First-principles data

antifluorite K2Se, on the r2SCAN+rVV10 structure; G0W0@PBE; calculated band gap 3.89 eV
bowieite (Rh2S3), on the r2SCAN structure; r2SCAN0; calculated band gap 1.92 eV; vs experiment: band gap 0.8 eV (orthorhombic, thermal gap)
ZrSeS in P3m1, on the r2SCAN+rVV10 structure; LC-ωPBE; calculated band gap 5.71 eV; vs experiment: ZrSeS (alloy, P-3m1): band gap 1.32 eV (optical absorption)
rhombohedral RbTbSe2 in R-3m, on the r2SCAN+rVV10 structure; G0W0@PBE (remark: 4f levels left out); calculated band gap 3.28 eV
Aurivillius-phase SrBi2Nb2O9 in Cmc2_1; PBE0; calculated band gap 4.52 eV; vs experiment: band gap 3.43 eV (powder, UV-visible absorption edge)
cubic Tl3TaS4 in I-43m, on the r2SCAN+rVV10 structure; HSE06 with spin-orbit coupling; calculated band gap 2.68 eV; vs experiment: optical gap 2.6 eV (optical transmittance edge)
tetragonal Sr2CuO2Cl2 in I4/mmm; r2SCAN+rVV10; calculated band gap 0.59 eV; vs experiment: optical gap 2.0 eV (roughly, at the peak of the charge-transfer exciton, at an unstated temperature, from the optical absorption spectrum)
pyrochlore La2Hf2O7 in Fd-3m; r2SCANh; calculated band gap 5.75 eV; vs experiment: La2Hf2O7 (Fd-3m): band gap 5.6 eV (film, photoconductivity)